DFT results

ZrSi4C5 (space group I-4) by SevenNet-l3i5 (machine-learned potential) => elastic constant C44 119.0 GPa, Poisson's ratio (Hill average) 0.295, longitudinal speed of sound in a polycrystal 8.897 km/s, transverse speed of sound in a polycrystal 4.797 km/s, elastic Debye temperature 709.5 K
PbGeTi2O6 (space group P4/mmm), at 5 GPa by PET-OMAD-S (machine-learned potential) => volume 11.4 Å³/atom
ordered In0.625Al0.375P (space group R3m), R3m order with 38% unlike pairs by SevenNet-0 (machine-learned potential) => volume 24.2 Å³/atom
CoAgCu2 intermetallic (space group Pmm2), -0.8% uniaxial strain along [001] by PBEsol => magnetic moment 0.39 μB/atom
ordered Mg0.5Zn0.5O (space group P3m1) by PBEsol => calculated smallest direct gap 1.705 eV [experiment: Mg0.5Zn0.5O (alloy, P63mc): band gap 4.5 eV (film)]
Zr2NiZnAl2 (space group C2/m), -3% biaxial strain in the (001) plane, other dimensions held by optB88-vdW => density of states within about 0.2 eV of the Fermi level 0.682 states/eV per atom
ordered W0.5Mo0.5SSe (space group Cm), +0.5% biaxial strain in the (100) plane by PBE+rVV10L => calculated smallest direct gap 1.028 eV [experiment: W0.5Mo0.5SSe (alloy, P63/mmc): optical gap 1.74 eV (nanostructure, UV-Vis absorbance)]
zinc nickel oxide (ZnNi3O4) (space group R-3m), +2% biaxial strain in the (0001) plane, other dimensions held by PBEsol => magnetic moment 0.00 μB/atom